Task: estimate the PBE+U result for Ag12NiGd (Fm-3c).
Answer: lattice parameter a 12.94 angstrom

Task: estimate the DFT (r2SCAN) result for an ultrathin sheet of Mo3WO12 (in-plane uniaxial ε = +0.5%, ⊥ shortest lattice translation).
Answer: in-plane lateral strain -0.049 %

Q: What does PBE+rVV10L give for CdCaLi4Ge2 (R-3m)?
A: The mean atomic volume is 17.8 Å^3/atom.

Task: estimate the DFT (PBEsol) result for tetragonal BeSO4.
Answer: theoretical minimum direct energy gap 7.018 eV

Task: estimate the DFT (PBE) result for Ta2AsP (Imm2) (+1.6% biaxial strain in the (100) plane, other dimensions held) (remark: doubtful: the k-mesh, or the interpolation on it, may be too coarse).
Answer: density of states within about 0.2 eV of the Fermi energy 0.136 states/eV per atom

In experiments on unstrained ZrC (face-centred cubic, Fm-3m), the Poisson's ratio is 0.2.
Task: estimate the DFT (PBE) result for ZrC (Fm-3m) (fixed TaC cell) (remark: doubtful).
Answer: VRH Poisson's ratio 0.262 and longitudinal wave velocity of the polycrystalline aggregate 9.534 km s⁻¹

Q: What does RPBE give for W4S3Se5 (P3m1) (P3m1 chemical order, 30% hetero-pairs) (remark: doubtful: it includes the strain energy of another functional's geometry)?
A: The ΔEf is -0.52 eV atom⁻¹.

Task: estimate the rigid-ion Morse (force field) result for SnSi3O8 (Cmmm).
Answer: lowest zone-centre optic mode frequency (negative when imaginary) -80.46 cm⁻¹

Q: What does DFT (PBEsol) give for RuNiSi (F-43m) (on the lattice of CoNiSi) (remark: doubtful)?
A: The magnetic moment per atom is 0.00 μB/atom.

Task: estimate the PBE+D3(BJ) result for VLaSe4 (P-6m2) (remark: doubtful).
Answer: DOS(EF) 0.636 states/eV per atom

Task: estimate the DFT (r2SCAN) result for Ta3Mo3Co7 (R3m).
Answer: mean atomic volume 12.9 Å^3/atom

Q: What does MACE-MPA-0 (machine-learned potential) give for Al2Pt3Co3 (Fmmm) (remark: without LO-TO splitting)?
A: The maximum zone-center phonon frequency (no LO-TO splitting) is 296 cm⁻¹.

Task: estimate the DFT (LDA) result for VInTe4 (P2/m) (+2.25% biaxial strain parallel to (001)).
Answer: magnetic moment per atom 0.06 μB/atom

Q: What does GFN1-xTB (tight binding) give for SnGeSi5C5 (Cm) (-2% biaxial strain parallel to (001))?
A: The theoretical band gap is 0.00 eV.

Q: What does DFT (LDA) give for an ultrathin sheet of ZrHfS4 (uniaxially strained by +3.6% along a shortest lattice vector)?
A: The strain energy per atom is 11.77 meV atom⁻¹ and the 2D uniaxial stress σ (positive in tension) is 2.735 N/m.

When PbF2 (Fm-3m) is measured, the highest zone-centre phonon is 257 cm⁻¹ (300 K, Raman scattering).
Q: What does DFT (LDA) give for beta-PbF2 (remark: without LO-TO splitting)?
A: The maximum zone-center phonon frequency (no LO-TO splitting) is 261 cm⁻¹.

Experiment gives TiO2 (I41/amd) at ambient pressure a volume of 11.37 Å³/atom (298 K, diffraction).
Q: What does Buckingham (force field) give for anatase TiO2 (I41/amd) (at 10 GPa)?
A: The mean atomic volume is 10.7 Å^3/atom.

Experiment gives GeTe (R3m) a formation enthalpy of -7.8 kcal/mol (298 K).
Q: What does rVV10 give for GeTe (P6_3/mmc)?
A: The ΔEf is -0.05 eV atom⁻¹.

Task: estimate the TASK result for spinel Cr2CdO4 (FM ordering).
Answer: theoretical band gap 1.99 eV

Q: What does WC give for Al3P2As (I-4m2)?
A: The ΔEf is -0.55 eV atom⁻¹.

Q: What does DFT (PBE) give for baddeleyite (ZrO2) (uniaxial strain ε = -1% along [001]) (remark: doubtful)?
A: The harmonic average of the effective mass of holes over crystal directions is 2.696 m_0.

Q: What does rev-vdW-DF2 give for Ge4SSe2Te (Pm)?
A: The ΔEf is -0.22 eV atom⁻¹.

Q: What does rVV10 give for Zn5Ge3O8 (Cm) (fixed Sn5Ge3O8 cell)?
A: The density of states within about 0.4 eV of the Fermi energy is 0.160 states/eV per atom.

Q: What does AM05 give for Ba2TiSnO6 (P4/mmm)?
A: The mean atomic volume is 13.3 Å^3/atom.